Calculated properties

- Au2AgSn3 [P-3m1]: PBEsol D_calc 10.55 g cm⁻³, average nearest-neighbour interatomic distance 2.801 angstrom, a-axis lattice constant 4.333 angstrom, lattice parameter c 16.61 angstrom, average Ag-site bond length (8 nearest neighbors) 2.856 angstrom
- LaIr3Pb2 [P6/mmm]: PBEsol D_calc 15.03 g cm⁻³, average nearest-neighbour interatomic distance 2.823 angstrom, a-axis lattice constant 5.808 angstrom, lattice parameter c 4.274 angstrom, average Pb-site bond length (6 nearest neighbors) 2.716 angstrom
- Sr2ZnMoO6 [Fm-3m], +1% uniaxial strain along [001]: LDA D_calc 6.038 g cm⁻³, average nearest-neighbour interatomic distance 2.070 angstrom, minimum first-shell distance around O 1.882 angstrom, maximum first-shell O–neighbour separation r_max 2.045 angstrom, mean transverse normal strain -0.312 %
- CoNiAl2 [P4/mmm]: PBE D_calc 5.984 g cm⁻³, average nearest-neighbour interatomic distance 2.484 angstrom, a-axis lattice constant 2.894 angstrom, lattice parameter c 5.684 angstrom, average Ni-site bond length (14 nearest neighbors) 2.665 angstrom
- ZrHfCN [R3m]: PBEsol D_calc 10.19 g cm⁻³, average nearest-neighbour interatomic distance 2.281 angstrom, a-axis lattice constant 3.240 angstrom, lattice parameter c 15.89 angstrom, average C-site bond length (6 nearest neighbors) 2.285 angstrom
- Ag2InGaTe4 [Fmm2]: LDA D_calc 6.199 g cm⁻³, average nearest-neighbour interatomic distance 2.669 angstrom
- Fe3MnPtNi [P3m1]: LDA D_calc 11.61 g cm⁻³, average nearest-neighbour interatomic distance 2.390 angstrom, a-axis lattice constant 3.977 angstrom, lattice parameter c 4.976 angstrom, average Mn-site bond length (11 nearest neighbors) 2.535 angstrom
- PbSrTi2O6 [Fm-3m]: LDA D_calc 6.937 g cm⁻³, average nearest-neighbour interatomic distance 2.099 angstrom, a-axis lattice constant 7.752 angstrom, average Pb-site bond length (12 nearest neighbors) 2.741 angstrom
- spinel MgGa2O4 [Fd-3m], biaxially strained by +1% in the (001) plane: PBE D_calc 4.964 g cm⁻³, average nearest-neighbour interatomic distance 2.003 angstrom, minimum first-shell distance around Ga 2.015 angstrom, maximum first-shell Ga–neighbour separation r_max 2.039 angstrom, lattice strain perpendicular to the (001) planes -1.216 % [measured: unstrained MgGa2O4 (spinel, Fd-3m): density = 5.298 g/cm³ (X-ray density)]
- BaSrHf2O6 [P4/mmm], at 4.5 GPa: r2SCAN D_calc 8.156 g cm⁻³
- SnSeTe [P3m1]: PBE+D3(BJ) D_calc 6.648 g cm⁻³, average nearest-neighbour interatomic distance 2.897 angstrom, a-axis lattice constant 4.129 angstrom, lattice parameter c 5.503 angstrom, average Sn-site bond length (6 nearest neighbors) 2.917 angstrom
- Fe3RuPtNi [P3m1]: LDA (remark: not the ground state) D_calc 12.30 g cm⁻³, average nearest-neighbour interatomic distance 2.380 angstrom, a-axis lattice constant 4.023 angstrom, lattice parameter c 5.032 angstrom, average Ru-site bond length (11 nearest neighbors) 2.536 angstrom
- RbBa2PCl2 [P-6m2]: PBE D_calc 3.493 g cm⁻³, average nearest-neighbour interatomic distance 3.268 angstrom, a-axis lattice constant 4.540 angstrom, lattice parameter c 12.30 angstrom, average Rb-site bond length (6 nearest neighbors) 3.350 angstrom
- YSc3As4 [R-3m]: PBEsol D_calc 5.218 g cm⁻³, average nearest-neighbour interatomic distance 2.736 angstrom, a-axis lattice constant 3.894 angstrom, lattice parameter c 38.06 angstrom, average As-site bond length (6 nearest neighbors) 2.752 angstrom
- ordered Ge0.5Si0.5O2 [Ima2]: PBEsol D_calc 2.218 g cm⁻³, average nearest-neighbour interatomic distance 1.651 angstrom, a-axis lattice constant 5.400 angstrom, b 9.190 angstrom, lattice parameter c 9.940 angstrom, average Ge-site bond length (4 nearest neighbors) 1.728 angstrom
- Au2SnCO [Amm2]: PBEsol D_calc 11.35 g cm⁻³, average nearest-neighbour interatomic distance 2.050 angstrom, a-axis lattice constant 10.65 angstrom, b 2.626 angstrom, lattice parameter c 11.32 angstrom, average Sn-site bond length (9 nearest neighbors) 2.978 angstrom
- cubic SrSnO3 [Pm-3m]: PBE D_calc 6.074 g cm⁻³, average nearest-neighbour interatomic distance 2.226 angstrom, a-axis lattice constant 4.112 angstrom, average Sn-site bond length (6 nearest neighbors) 2.056 angstrom [measured: SrSnO3 (orthorhombic, Pnma): density = 6.56 g/cm³ (powder, X-ray density)]
- pyrochlore Y2Mn2O7, biaxially strained by -1.5% in the (001) plane: PBEsol D_calc 5.651 g cm⁻³, average nearest-neighbour interatomic distance 1.955 angstrom, minimum first-shell distance around Y 2.121 angstrom, maximum first-shell Y–neighbour separation r_max 2.121 angstrom, lattice strain perpendicular to the (001) planes 1.193 %
- Fe4Co3Mn [P4/mmm]: PBEsol D_calc 8.572 g cm⁻³, average nearest-neighbour interatomic distance 2.424 angstrom, a-axis lattice constant 2.798 angstrom, lattice parameter c 11.26 angstrom, average Mn-site bond length (8 nearest neighbors) 2.420 angstrom
- NbIrCo2 [P4/mmm]: r2SCAN D_calc 13.01 g cm⁻³, average nearest-neighbour interatomic distance 2.625 angstrom, a-axis lattice constant 3.731 angstrom, lattice parameter c 3.695 angstrom, average Nb-site bond length (12 nearest neighbors) 2.630 angstrom
- HfWN2 [P-6m2]: PBEsol D_calc 15.26 g cm⁻³, average nearest-neighbour interatomic distance 2.175 angstrom, a-axis lattice constant 2.942 angstrom, lattice parameter c 5.666 angstrom, average W-site bond length (6 nearest neighbors) 2.136 angstrom
- HfN [P63mc]: PBE D_calc 10.68 g cm⁻³, average nearest-neighbour interatomic distance 2.130 angstrom, a-axis lattice constant 3.490 angstrom, lattice parameter c 5.676 angstrom, smallest separation between any hafnium atom and another atom 2.130 angstrom [measured: HfN (Fm-3m): density = 13.8 g/cm³]
- B2 PdTi [Pm-3m]: PBEsol D_calc 8.340 g cm⁻³, average nearest-neighbour interatomic distance 2.712 angstrom, a-axis lattice constant 3.132 angstrom, average Pd-site bond length (8 nearest neighbors) 2.712 angstrom [measured: a = 3.18 Å (diffraction)]
- AuRuV2O7 [C2]: PBE D_calc 5.857 g cm⁻³, average nearest-neighbour interatomic distance 1.797 angstrom, a-axis lattice constant 7.300 angstrom, b 8.245 angstrom, lattice parameter c 5.031 angstrom, lattice parameter β (conventional cell) 106.5 degrees
- Hf2W5N7 [C2/m]: PBE D_calc 15.14 g cm⁻³, average nearest-neighbour interatomic distance 2.178 angstrom, a-axis lattice constant 10.41 angstrom, b 3.082 angstrom, lattice parameter c 9.447 angstrom, lattice parameter β (conventional cell) 95.91 degrees
- BaSrSb [Imm2]: PBE D_calc 4.630 g cm⁻³, average nearest-neighbour interatomic distance 3.476 angstrom, a-axis lattice constant 5.169 angstrom, b 5.230 angstrom, lattice parameter c 18.40 angstrom, average Sb-site bond length (9 nearest neighbors) 3.650 angstrom
- Al3N2Sb [P3m1]: PBE D_calc 4.078 g cm⁻³, average nearest-neighbour interatomic distance 2.050 angstrom, a-axis lattice constant 3.113 angstrom, lattice parameter c 11.19 angstrom, average Sb-site bond length (4 nearest neighbors) 3.027 angstrom
- TiPtPd2Si4 [Pm]: PBEsol D_calc 8.058 g cm⁻³, average nearest-neighbour interatomic distance 2.482 angstrom, a-axis lattice constant 5.821 angstrom, b 3.101 angstrom, lattice parameter c 6.486 angstrom, lattice parameter β (conventional cell) 90.42 degrees
- BAlN2 [P3m1]: LDA D_calc 3.403 g cm⁻³, average nearest-neighbour interatomic distance 1.648 angstrom, a-axis lattice constant 2.824 angstrom, lattice parameter c 9.302 angstrom, average B-site bond length (4 nearest neighbors) 1.665 angstrom
- MoFeCdAl9 [P-6m2]: PBE D_calc 4.234 g cm⁻³, average nearest-neighbour interatomic distance 2.613 angstrom, a-axis lattice constant 8.683 angstrom, lattice parameter c 3.046 angstrom, average Fe-site bond length (9 nearest neighbors) 2.535 angstrom
- LaAgSeTe [R3m], at 2 GPa: PBE+D3(BJ) (remark: doubtful: the cells may differ in a second way, such as a distortion that only some of them made, so their differences needn't come from the stated change) D_calc 7.022 g cm⁻³, average nearest-neighbour interatomic distance 2.812 angstrom, minimum first-shell distance around Ag 2.753 angstrom, maximum first-shell Ag–neighbour separation r_max 2.753 angstrom, ΔV/V -2.527 %
- TiC [P63mc]: r2SCAN D_calc 4.176 g cm⁻³, average nearest-neighbour interatomic distance 2.044 angstrom, a-axis lattice constant 3.557 angstrom, lattice parameter c 8.694 angstrom, average Ti-site bond length (4 nearest neighbors) 2.073 angstrom [measured: TiC (Fm-3m): density = 4.9 g/cm³ (whisker)]